DFT results

| formula | symmetry | expt. | functional | result |
|---|---|---|---|---|
| orthorhombic Cr2O3 | Pccn, #56 | Cr2O3 (R-3c): volume = 9.64 Å³/atom (298 K, diffraction) | r2SCAN+U | V/N 9.7 Å³/atom |
| U3PtP3 | R3m | - | r2SCAN | largest local moment 2.28 Bohr magnetons; spontaneous magnetization 0.60 T; unsigned degree of spin polarisation at E_F 56 %; energy gain of the FM state over the most stable alternative spin configuration 27 meV per magnetic atom |
| cubic Cs2I6Pd | Fm-3m, #225 | - | PBE | crystal density 4.70 g cm⁻³; decomposition energy ΔE_d (compound minus competing phases) 10 meV atom⁻¹; cohesive energy 2.25 eV per atom |
| rhombohedral Mn2Sb2Sr3Te2 | R3m, #160 | - | r2SCAN | formation energy from the elements -1.24 eV per atom |